{"compound": "Pt4SSe4Te3", "space_group": "P3m1", "system": "+1.5% biaxial strain in the (0001) plane", "method": "PBE+D3(BJ)", "lattice constant a [Å]": 3.918, "length of lattice vector c [Å]": 19.07, "ρ [g/cc]": 9.897, "mean NN distance [Å]": 2.591, "shortest center-to-vertex distance in the Te coordination polyhedron [Å]": 2.643, "d_max from Te to its first coordination shell [Å]": 2.679}
{"compound": "Ti4C3", "space_group": "R-3m, #166", "system": "+3% biaxial strain parallel to (10-10)", "method": "PBEsol", "lattice constant a [Å]": 3.431, "length of lattice vector c [Å]": 24.95, "ρ [g/cc]": 4.305, "mean NN distance [Å]": 2.061, "shortest center-to-vertex distance in the C coordination polyhedron [Å]": 2.023, "d_max from C to its first coordination shell [Å]": 2.260}
{"compound": "HgCr4O7", "space_group": "C2/c, #15", "method": "PBE+U", "lattice constant a [Å]": 13.79, "unit-cell edge length b [Å]": 9.914, "length of lattice vector c [Å]": 5.293, "lattice angle β of the conventional cell [degrees]": 105.6}
{"compound": "InGaS2", "space_group": "R3m, #160", "system": "+2% biaxial strain parallel to (0001)", "method": "PBE+D3(BJ)", "lattice constant a [Å]": 3.797, "length of lattice vector c [Å]": 23.31, "ρ [g/cc]": 4.255, "mean NN distance [Å]": 2.461, "shortest center-to-vertex distance in the Ga coordination polyhedron [Å]": 2.407, "d_max from Ga to its first coordination shell [Å]": 2.629}
{"compound": "Ga5As3Sb2", "space_group": "R3m, #160", "system": "-1% biaxial strain parallel to (0001)", "method": "PBE", "lattice constant a [Å]": 4.162, "length of lattice vector c [Å]": 51.70, "ρ [g/cc]": 5.248, "mean NN distance [Å]": 2.520, "shortest center-to-vertex distance in the As coordination polyhedron [Å]": 2.482, "d_max from As to its first coordination shell [Å]": 2.531}
{"compound": "Nb2Fe3Si", "space_group": "P-3m1, #164", "method": "PBE", "lattice constant a [Å]": 4.835, "length of lattice vector c [Å]": 7.880}
{"compound": "InGa2P2As", "space_group": "Imm2, #44", "system": "+2.4% strain applied along the [100] axis", "method": "PBEsol", "lattice constant a [Å]": 4.075, "unit-cell edge length b [Å]": 3.995, "length of lattice vector c [Å]": 16.86, "ρ [g/cc]": 4.733, "mean NN distance [Å]": 2.426, "shortest center-to-vertex distance in the Ga coordination polyhedron [Å]": 2.391}
{"compound": "Y2Fe3SiGe4", "space_group": "C2/c, #15", "method": "PBE", "lattice constant a [Å]": 10.94, "unit-cell edge length b [Å]": 11.86, "length of lattice vector c [Å]": 5.676, "lattice angle β of the conventional cell [degrees]": 119.2}
{"compound": "CoPd2Ni3", "space_group": "Amm2, #38", "system": "-2.4% biaxial strain parallel to (001)", "method": "PBE", "lattice constant a [Å]": 3.662, "unit-cell edge length b [Å]": 3.658, "length of lattice vector c [Å]": 11.00, "ρ [g/cc]": 10.09, "mean NN distance [Å]": 2.494, "shortest center-to-vertex distance in the Pd coordination polyhedron [Å]": 2.588}
{"compound": "Sr2VSnS6", "space_group": "P-3m1, #164", "system": "at p = 4.5 GPa", "method": "PBEsol", "lattice constant a [Å]": 6.420, "length of lattice vector c [Å]": 5.663, "ρ [g/cc]": 4.414, "mean NN distance [Å]": 2.564}
{"compound": "Cs2PdAs2", "space_group": "Cmcm, #63", "method": "PBE", "lattice constant a [Å]": 7.176, "unit-cell edge length b [Å]": 15.35, "length of lattice vector c [Å]": 6.463, "ρ [g/cc]": 4.872, "mean NN distance [Å]": 2.933}
{"compound": "LuYZrTa", "space_group": "Pmm2", "system": "at 4 GPa", "method": "r2SCAN", "lattice constant a [Å]": 3.203, "unit-cell edge length b [Å]": 5.074, "length of lattice vector c [Å]": 5.785, "ρ [g/cc]": 9.467, "mean NN distance [Å]": 3.057, "shortest center-to-vertex distance in the Zr coordination polyhedron [Å]": 2.982}
{"compound": "1T-platinum diselenide", "system": "+1% strain applied along the [0001] axis", "observed": "unstrained PtSe2 (CdI2 type (C6), P-3m1): a = 3.72, c = 5.06 Å; unstrained PtSe2 (P-3m1): density 9.53 g/cm³", "method": "PBE+D3(BJ)", "lattice constant a [Å]": 3.766, "length of lattice vector c [Å]": 4.868, "ρ [g/cc]": 9.806, "mean NN distance [Å]": 2.526, "shortest center-to-vertex distance in the Se coordination polyhedron [Å]": 2.526, "d_max from Se to its first coordination shell [Å]": 2.526}
{"compound": "Co8Ni5B4", "space_group": "Cmmm, #65", "method": "PBE", "lattice constant a [Å]": 7.721, "unit-cell edge length b [Å]": 14.81, "length of lattice vector c [Å]": 2.833}
{"compound": "orthorhombic tridymite (silica)", "space_group": "C2221, #20", "observed": "a = 5.034, b = 8.755, c = 8.212 Å (diffraction, on the paper's own axes), density 2.26 g/cm³ (α-tridymite)", "method": "PBEsol", "lattice constant a [Å]": 5.003, "unit-cell edge length b [Å]": 8.868, "length of lattice vector c [Å]": 8.325, "ρ [g/cc]": 2.161, "mean NN distance [Å]": 1.615}
{"compound": "AgTlSe2", "space_group": "P3m1, #156", "method": "PBEsol", "lattice constant a [Å]": 4.342, "length of lattice vector c [Å]": 6.980, "ρ [g/cc]": 6.850, "mean NN distance [Å]": 2.604, "d_min(Ag–any atom) [Å]": 2.556}